Computed values

1. cubic Laves phase YbAl2: r2SCAN-L unit cell dimension a 7.792 Å; vs experiment: a = 7.877 Å (Cu2Mg type)
2. antifluorite Na2S (Fm-3m): HSEsol unit cell dimension a 6.477 Å; vs experiment: a = 6.539 Å (antifluorite)
3. 3C-SiC: B3LYP unit cell dimension a 4.375 Å; vs experiment: a = 4.359 Å (3C cubic zincblende, powder diffraction reference card)
4. Ca3Fe2Si3O12 (Ia-3d): DFT (PBE) unit cell dimension a 12.189 Å; vs experiment: a = 12.048 Å (garnet, 298 K, X-ray diffraction)
5. NaYbS2 (R-3m): r2SCAN0 unit cell dimension a 3.912 Å, lattice parameter c 19.722 Å; vs experiment: a = 3.895, c = 19.831 Å (rhombohedral alpha-NaFeO2 delafossite, hexagonal setting, X-ray diffraction)
6. double perovskite Cs2NaBiCl6: BLYP unit cell dimension a 11.264 Å; vs experiment: a = 10.843 Å (298 K, diffraction)
7. Sr2Bi2O5 (Pnma, No. 62): DFT (r2SCAN) unit cell dimension a 14.399 Å, b-axis length 6.181 Å, lattice parameter c 7.663 Å; vs experiment: a = 14.307 Å (powder XRD, on the paper's own axes)
8. ScAg2 (I4/mmm, No. 139): DFT (r2SCAN) unit cell dimension a 3.535 Å, lattice parameter c 8.911 Å; vs experiment: a = 3.519, c = 8.992 Å (MoSi2 type)
9. Cr5B3 (I4/mcm, No. 140): LAK unit cell dimension a 5.600 Å, lattice parameter c 10.142 Å; vs experiment: a = 5.46 Å (Cr5B3 type)
10. KBH4 (P4_2/nmc, No. 137): vdW-DF-cx unit cell dimension a 4.691 Å, lattice parameter c 6.576 Å; vs experiment: a = 4.7, c = 6.598 Å (10 K, X-ray powder diffraction)
11. DyCuGe (P6_3mc, No. 186): PBE+D3 unit cell dimension a 4.225 Å, lattice parameter c 7.056 Å; vs experiment: a = 4.231, c = 7.179 Å (polycrystal, 300 K, powder XRD)
12. L12 FeNi3 (Pm-3m, No. 221): HSE06+D3 unit cell dimension a 3.510 Å; vs experiment: a = 3.555 Å (L1_2)
13. D024 ZrPd3 (P63/mmc): SCAN unit cell dimension a 5.627 Å, lattice parameter c 9.241 Å; vs experiment: a = 5.612, c = 9.235 Å (DO24)
14. defect chalcopyrite ZnGa2Se4: revPBE unit cell dimension a 5.704 Å, lattice parameter c 11.181 Å; vs experiment: a = 5.496, c = 10.99 Å (defect chalcopyrite, 298 K, structure assignment uncertain)
15. anti-NiAs-type CrH: HSE06+D3 unit cell dimension a 2.874 Å, lattice parameter c 4.640 Å; vs experiment: a = 2.719, c = 4.433 Å (powder, 8 K, neutron diffraction)
16. pyrochlore Y2Ti2O7 (Fd-3m): r2SCANh unit cell dimension a 10.070 Å; vs experiment: a = 10.095 Å (pyrochlore, X-ray diffraction)